How well do first-principles methods describe Na3PuO4 (Fmmm)?

### Volume
| source | value | notes |
|---|---|---|
| PET-OMat-S (machine-learned potential) | 13.54 Å³/atom | calculated |
| PBE0 | 13.16 Å³/atom | calculated |
| PBEsol | 13.02 Å³/atom | calculated |
| lab | 13.32 Å³/atom | 298 K, diffraction |